Simulation summary

* Pb2SSe (R-3m, #166): WC (remark: doubtful: the gap is so narrow that the bands may be crossed or inverted) theoretical band gap 0.12 eV; vs observed: PbS0.5Se0.5 (alloy, Fm-3m): band gap = 0.33 eV (300 K)
* spinel ZnNi2O4, +2.4% equibiaxial strain in (111): DFT-PBE theoretical band gap 0.00 eV
* wurtzite gallium antimonide: WC (remark: doubtful: so small a gap may close between the k-points) theoretical band gap 0.02 eV; vs observed: GaSb (P63mc): band gap = 0.84 eV (nanostructure, monochromated valence EELS onset)
* AuNiO2 (P63/mmc), -3% uniaxial strain along [1-100]: DFT (LDA) theoretical band gap 0.00 eV